When V3Si (Pm-3n) is measured, the bulk modulus is 176 GPa (300 K). According to r2SCAN, A15 V3Si (Pm-3n) has a bulk elastic modulus of 206 GPa.